DFT (r2SCAN) predicts that O$_6$RbU$_2$ [#46] has a mean atomic volume of 18.4 Å³ per atom.
DFT (r2SCAN) predicts that N$_3$PSi [#12] has a mean atomic volume of 8.4 Å³ per atom.
DFT (PBEsol) predicts that Bi$_3$Lu$_4$ [#220] has a mean atomic volume of 26.7 Å³ per atom.
DFT (r2SCAN) predicts that Pd$_7$Sb [#225] has a mean atomic volume of 15.5 Å³ per atom.
r2SCAN+D4 predicts that CuLuSe$_2$ [#10] has a mean atomic volume of 21.9 Å³ per atom.
r2SCAN+rVV10 predicts that CdIn$_4$Sb$_4$Se [#160] has a mean atomic volume of 33.5 Å³ per atom.
r2SCAN+rVV10 gives As$_2$Co$_2$Cs [#139] a mean atomic volume of 21.0 Å³ per atom.
As measured, Be2CsF5 (P4132) has a volume of 15.62 Å³/atom (diffraction). DFT (PBE) predicts that Be$_2$CsF$_5$ [#150] has a mean atomic volume of 17.3 Å³ per atom.
As measured, PbF2 (Fm-3m) has a volume of 17.46 Å³/atom (diffraction). DFT (PBE) gives PbF2 [Fddd] a mean atomic volume of 16.6 Å³ per atom.
vdW-DF3-opt2 predicts that Hg2PdI6 [P-1] has a mean atomic volume of 36.6 Å³ per atom.
DFT (r2SCAN) predicts that W6Co16Si7 [Fm-3m] has a mean atomic volume of 11.5 Å³ per atom.
DFT (r2SCAN) gives Hf$_3$Os$_5$SnZr [#166] a mean atomic volume of 17.1 Å³ per atom.
When KNdTe2 (R-3m) is measured, the volume is 36.97 Å³/atom (diffraction). DFT (PBE) predicts that KNdTe2 [R-3m] has a mean atomic volume of 38.2 Å³ per atom.
rev-vdW-DF2 gives InSbSe$_3$ [#160] a mean atomic volume of 28.8 Å³ per atom.
In experiments on SiO2 (P3121), the volume is 12.58 Å³/atom (diffraction). DFT (r2SCAN) predicts that SiO$_2$ (silicon(IV) oxide) [#26] has a mean atomic volume of 16.7 Å³ per atom.
DFT (r2SCAN) gives KCaLaH6 [P-6] a mean atomic volume of 13.9 Å³ per atom.